Simulation summary

tetragonal Cd5OTe4 in I-4m2, uniaxial ε_[001] = -3.6%, ε⊥ = 0 by HSE06 -> theoretical smallest direct gap 1.479 eV
InTe-I by PET-OMat-S (machine-learned potential) -> volume 33.8 Å³/atom; vs lab value: InTe (Fm-3m): volume = 29.22 Å³/atom (diffraction)
orthorhombic AlAsO4 in C222_1, (001)-plane biaxial strain: -2% by PBEsol -> volume 14.9 Å³/atom; vs lab value: unstrained AlAsO4 (P3121): volume = 13.66 Å³/atom (diffraction)
hexagonal NiYGe in P6_3/mmc, cell parameters taken from LaNiGe by r2SCAN -> density of states within about 0.2 eV of the Fermi level 0.874 states/eV per atom, spin polarisation near the Fermi level -8.44 %, largest spin moment on one atom 0.062 μB
rhombohedral AlCdPS in R3m by OFR2 -> volume 22.2 Å³/atom
orthorhombic Cd3MgSe3Te in Pmm2 by r2SCAN -> volume 23.8 Å³/atom
monoclinic C10H10Cl4N2Pt in C2/m, pressurized to 2 GPa by r2SCAN+D3(BJ) -> lowest optical phonon at the zone centre (negative if imaginary) 61.62 cm⁻¹
In2GaAs3 in I4/mmm by r2SCAN -> formation energy -0.09 eV/atom
Sr2PbB3P3O15 in C2 by r2SCAN (remark: doubtful) -> mean electron effective mass 2.15 m_e
tetragonal Rh2NpGe2 in I4/mmm, uniaxial ε_[001] = +4.5%, ε⊥ = 0 by LDA -> density of states within about 0.2 eV of the Fermi level 2.105 states/eV per atom, spin polarisation near the Fermi level 78.17 %, largest spin moment on one atom 3.627 μB, energy relative to the unstrained cell 24.16 meV/atom, uniaxial stress, positive in tension 9.638 GPa
Ag2CuAu9 in C2/m, +0.75% biaxial strain in the (100) plane by r2SCAN -> longest distance from Ag to its first shell of neighbours 2.937 Å, strain normal to the (100) plane -0.880 %
trigonal MgPbS2 in P3m1, pressurized to 8 GPa by GLLB-SC -> mean electron effective mass 0.57 m_e
tetragonal Mg2Ba2AsSbF2 in P4mm by PBEsol -> lowest optical phonon at the zone centre (negative if imaginary) 64.70 cm⁻¹
trigonal CrLiCs2Br6 in P-3m1, FM configuration by HSE06 -> net magnetic moment 0.30 μB/atom
CeFe2In3 in P6/mmm by LDA (remark: doubtful) -> density of states within about 0.4 eV of the Fermi level 2.067 states/eV per atom, largest spin moment on one atom 2.064 μB
Zn2Pb2SSe3 in P3m1 by r2SCAN -> hole mass (harmonic mean over directions) 0.737 m_e
tetragonal Cu2DySi2 in I4/mmm, ε_[001] = +2%, uniaxial by LDA (remark: doubtful: the cells may be in different spin or electronic states, so their differences needn't come from the stated change) -> density of states within about 0.2 eV of the Fermi level 2.221 states/eV per atom, spin polarisation near the Fermi level -88.28 %
tetragonal Cd4Au3 in I4/mmm by HSE12s -> density of states within about 0.2 eV of the Fermi level 0.231 states/eV per atom
rhombohedral ZnPt2IrSc4 in R-3m by PET-OMAD-S (machine-learned potential) (remark: without LO-TO splitting) -> highest zone-center phonon frequency 261 cm-1
monoclinic C6H4BrNO in P2_1/c, pressurized to 6 GPa by r2SCAN+D3(BJ)-ATM (remark: doubtful) -> hole mass (harmonic mean over directions) 8.957 m_e
CoSn4 in Ccce by LDA -> density of states within about 0.2 eV of the Fermi level 0.412 states/eV per atom
monoclinic I2Br in C2, ε_[100] = -0.5%, uniaxial by rev-vdW-DF2 -> mean electron effective mass 0.71 m_e
monoclinic Ti2HfSe6 in C2/m by rev-vdW-DF2 -> formation energy -1.21 eV/atom
RhMn3Ag2 in Pm by HSE06 -> net magnetic moment 0.74 μB/atom
Au3CuS2 in I41/amd by HSE06 -> theoretical band gap 1.01 eV
zinc-blende MnTe, (111)-plane biaxial strain: -1.5% by r2SCAN -> volume 31.9 Å³/atom; vs lab value: unstrained MnTe (P63/mmc): volume = 25.20 Å³/atom (diffraction)
LaYAl2O6 in P-3m1 by evGW0@r2SCAN -> onset of strong absorption (10 per μm) 6.458 eV, reflectance at 589 nm 8.919 %, refractive index at 589 nm 1.852, extinction coefficient at 589 nm 0.000, refractive index at 193 nm 2.352, extinction coefficient at 193 nm 0.114
TiFe2AlO6 in P4/mmm by HSEsol (remark: doubtful: the cells may be in different spin or electronic states, so their differences needn't come from the stated change) -> net magnetic moment 0.63 μB/atom
hexagonal Kr in P6_3/mmc, pressurized to 8 GPa by HSE06+D3 -> lattice constant a 3.452 Å, lattice constant c 5.638 Å, density 4.782 g/cm³, mean distance to the nearest neighbour 3.452 Å; vs lab value: Kr (solid, Fm-3m) at ambient pressure: density = 3.09 g/cm³ (solidified gas)
cubic CsSbN2 in Fd-3m, pressurized to 2 GPa by PBEsol -> volume 21.5 Å³/atom
Nb2CSb MAX phase in P6_3/mmc by rev-vdW-DF2 -> volume 16.0 Å³/atom
NbTaW4CN5 in Pm by r2SCAN+rVV10 -> theoretical band gap 0.00 eV